Computed values

SevenNet-0+D3(BJ) (machine-learned potential) predicts that HfS₇SeSn₃ (space group P3m1) (at a pressure of 6 GPa) has a cell volume per atom of 20.0 Å3/atom. DFT-PBEsol gives NbO₅Ta (space group Pmc2₁) (-3% strain applied along the [100] axis) a cell volume per atom of 12.1 Å3/atom. PET-OMAD-S+D3(BJ) (machine-learned potential) predicts that 3R-WS2 (space group R3m) (at 1.5 GPa) has a cell volume per atom of 16.2 Å3/atom. In experiments on WS2 (R3m) at ambient pressure, the volume is 17.74 Å³/atom (diffraction). DFT-r2SCAN predicts that CsCl-type RhY (at a pressure of 8 GPa) has a cell volume per atom of 18.8 Å3/atom. Experimentally, RhY (Pm-3m) at ambient pressure has a volume of 19.77 Å³/atom (diffraction).